Simulation summary

Within HSE06 hybrid DFT, Ni(Au) (next to 6 Ga and 3 Sc) in ScAuGa [P31m] (site fraction 1/9) is found to have a substitution energy of -0.14 eV.
Within r2SCAN meta-GGA, Ga substituting for Ge (site 3 of 4) in Ge7Si3 [I-4m2] (1 in 21) is found to have a substitution energy of 0.28 eV.
Ag substituting for Pd (11-fold site) in hexagonal Pd2Ge [P-62m] (16.7% Ag) was studied in WC, where its density of states within about 0.4 eV of the Fermi level equals 0.194 states/eV per atom.
Within N12-SX, Na₂CdTiO₄ (100) [I4̄] (12.7-Å-thick slab) is found to have a computed band gap of 3.89 eV.
Y₂Se₃ (101̄1) [R3̄c] (11.7-Å-thick slab) was studied in r2SCAN meta-GGA, where its electron affinity equals 3.52 eV.
Ta(Sc)× in ScTaO₄ [P2/m] (24-atom supercell) was studied in rVV10, where its net spin moment of the cell equals 1.967 μB and its largest spin moment on one atom equals 0.220 μB.
A neutral Mn-on-V antisite in Ti3VMn4 [P4/mmm] (32-atom cell, from the pure elements) was studied in PET-OMat-S (machine-learned potential), where its formation energy equals 0.59 eV.
Within HSE06 hybrid DFT, Mg₃ZnAl [C2/m] (remark: doubtful: it includes the strain energy of another functional's geometry) is found to have a formation energy of 0.02 eV/atom.
Within WC, Pb₄Ge₂TeSe₅ [C2/m] (remark: doubtful: the gap is so narrow that the bands may be crossed or inverted) is found to have a computed band gap of 0.03 eV.
The (11-20) surface of Ba2AgSi [R3m] (6.8 Å film) was studied in r²SCAN+SOC, where its work function equals 2.55 eV.
Within r²SCAN+SOC, the (110) surface of AuAg8 [I4/mmm] (6.1 Å film) is found to have a work function of 4.24 eV.
Within DFT (PBEsol), rock-salt CuO is found to have a volume of 9.1 Å³/atom. In experiments on CuO (C2/c), the volume is 10.11 Å³/atom (diffraction).
Al(Hg) (site 2 of 2) in CdHg₃Te₄ [Pmn2₁] (site fraction 1/12) was studied in r2SCAN meta-GGA, where its lattice constant a equals 9.297 Å, its lattice constant b equals 8.052 Å, its lattice constant c equals 7.592 Å, its mean distance from the doped site to its 4 nearest neighbours equals 2.665 Å and its change in volume per atom equals 0.090 %.
Within HSE06 hybrid DFT, Zn(In) in Sc₃Pd₂In₃ [P6̄2m] (site fraction 1/9) is found to have a substitution energy of 0.44 eV.
ZrMo₃S₇Cl [P1] (near configuration) was studied in r²SCAN-L (remark: doubtful: it includes the strain energy of another functional's geometry), where its interaction energy of the pair (negative for attraction) equals 0.376 eV.
Within HSE12+SOC, a thin film exposing the (100) face of SrAuP (film thickness ~8 Å, plane indexed on the ordered lattice, Hg replacing the outermost Au atoms) is found to have a computed band gap of 0.00 eV.
Within r2SCAN meta-GGA, Ru₅GeSi₄ (110) [P4/mmm] (4.1-Å-thick slab) is found to have a mean distance to the nearest neighbour of 2.453 Å, a distance between the film's outermost nuclei of 2.304 Å and a shortest distance between two atoms of 2.432 Å.
A 2D sheet of GaAl₃N₃Sb was studied in r2SCAN meta-GGA (remark: doubtful), where its density of states within about 0.4 eV of the Fermi level equals 0.125 states/eV per atom.
Within rev-vdW-DF2, HfZr₃Se₈ [R3̄m] is found to have a computed smallest direct gap of 0.273 eV.
A 2D sheet of HfTaSe₂Te₂ [P2/m] (number of layers: 3) was studied in DFT-LDA, where its density of states within about 0.2 eV of the Fermi level equals 0.473 states/eV per atom.
HfNbN₂ (110) [Pbcm] (8.0-Å-thick slab) was studied in HISS+SOC (remark: doubtful: it includes the strain energy of another functional's geometry), where its surface energy equals 2.57 J/m2.
Within DFT-LDA, Re(Pb) in orthorhombic PbO (site fraction 1/16) (remark: doubtful: the moment doesn't fit the electron count, so bands are partly filled on this k-mesh) is found to have a net spin moment of the cell of 0.703 μB and a largest spin moment on one atom of 0.157 μB.
Te(Nb)× in NbTe₅ [Cmcm] (in the niobium-rich limit, using a cell of 36 atoms) was studied in rev-vdW-DF2 (remark: doubtful: it includes the strain energy of another functional's geometry), where its formation energy equals 3.13 eV.
MnFe₂Pt₂Ni (110) [P4/mmm] (3.8-Å-thick slab) was studied in vdW-DF2 (remark: not the ground state; doubtful), where its work function equals 4.79 eV.